calcium carbonate [C2/m] was studied in SevenNet-0 (machine-learned potential), where its mean atomic volume equals 12.3 Å³/atom. As measured, CaCO3 (R-3c) has a volume of 12.27 Å³/atom (diffraction).
tellurium dioxide [C2] ((100) plane strained biaxially by +3%) was studied in PET-OMAD-S+D3(BJ) (machine-learned potential) (remark: doubtful: it relaxed to a cell whose proportions differ from the given one's by over 8%), where its mean atomic volume equals 14.8 Å³/atom. In the lab, unstrained TeO2 (P41212) shows a volume of 14.70 Å³/atom (diffraction).
Cl3NaZn [Cmc2_1] was studied in PET-MAD-S 1.6+D3(BJ) (machine-learned potential), where its mean atomic volume equals 24.0 Å³/atom.
Within DFT-LDA, CaAl4 [I4/mmm] is found to have a mean atomic volume of 20.0 Å³/atom.
Within PET-OMAD-S (machine-learned potential), BaSrAlTaO6 [F-43m] is found to have a mean atomic volume of 12.2 Å³/atom.
Within DFT (PBEsol), BeGe2HgP4 [I-4] is found to have a mean atomic volume of 19.6 Å³/atom.
Fr2H4PdPt [Amm2] was studied in HISS, where its mean atomic volume equals 23.2 Å³/atom.
Ba2SrAl2As4 [C2/m] was studied in OFR2, where its mean atomic volume equals 27.5 Å³/atom.
CuKSe [P6_3/mmc] was studied in DFT-LDA, where its mean atomic volume equals 22.2 Å³/atom. Experiment gives it a volume of 24.06 Å³/atom (diffraction).
Within DFT (PBEsol), GaIrMg [I4mm] is found to have a mean atomic volume of 15.0 Å³/atom.
Within r2SCAN meta-GGA, As2CaSi [I-42d] is found to have a mean atomic volume of 24.1 Å³/atom.
Cl2H5N [Imm2] was studied in PET-OMat-S+D3(BJ) (machine-learned potential), where its mean atomic volume equals 13.6 Å³/atom.
Al6MoTi4W [C2/m] ([010] axis strained uniaxially by -0.8%) was studied in EAM (force field), where its mean atomic volume equals 17.4 Å³/atom.
zinc-blende CdS [F-43m] was studied in LAK, where its mean atomic volume equals 26.5 Å³/atom. When it is measured, the volume is 24.81 Å³/atom (diffraction).
Within HSE06 hybrid DFT, HfZrMoRh [P4mm] is found to have a mean atomic volume of 17.7 Å³/atom.
bismuth oxysulfide [P-3m1] ((0001) plane strained biaxially by +2%) was studied in r2SCAN meta-GGA, where its mean atomic volume equals 18.9 Å³/atom.
NiAs-type scandium monotelluride ((11-20) plane strained biaxially by -1%) was studied in HISS, where its mean atomic volume equals 25.1 Å³/atom.
BeNaP [P-6m2] was studied in SCAN, where its mean atomic volume equals 17.3 Å³/atom.
HfMoPdTi [F-43m] was studied in MS1, where its mean atomic volume equals 16.5 Å³/atom.
Within HSE12, Al2AsIn3Sb4 [R3m] (at 2 GPa) is found to have a mean atomic volume of 30.1 Å³/atom.
Pb2TiNbO6 [P4/mmm] (+2% biaxial strain in the (001) plane) was studied in r²SCAN+rVV10+SOC, where its mean atomic volume equals 13.0 Å³/atom.
Within r2SCAN meta-GGA, AlBP2 [P3m1] (at 6 GPa) is found to have a mean atomic volume of 15.2 Å³/atom.
Within HSE06 hybrid DFT, Br5Li3Tl2 [C2/m] is found to have a mean atomic volume of 28.5 Å³/atom.
Within r²SCAN50+SOC, Ba4SSe3 [R-3m] is found to have a mean atomic volume of 35.4 Å³/atom.